Computed values

| Compound | Space group | Case | Theory | Computed largest E_g near the Fermi energy [eV] | Computed HOMO-LUMO energy gap ΔE_HL [eV] | experiment |
|---|---|---|---|---|---|---|
| NaAuO2 (sodium gold oxide) | Cmcm, #63 | neutral O_i defect, 48-atom simulation cell | EV93 | 1.427 | 1.427 | - |
| CsPb2Cl5 | Immm | - | DD-r2SCANH | 5.395 | 5.395 | CsPb2Cl5 (I4/mcm): optical gap = 4.46 eV (powder, diffuse reflectance onset) |
| Ba3Mg2Cu2Sb4 (barium magnesium copper antimonide) | P-3m1, #164 | - | HSE06 | 0.738 | 0.738 | - |
| rock-salt CaO | Fm-3m | - | DD-PBE0 | 6.391 | 6.391 | band gap = 7.09 eV (rock-salt) |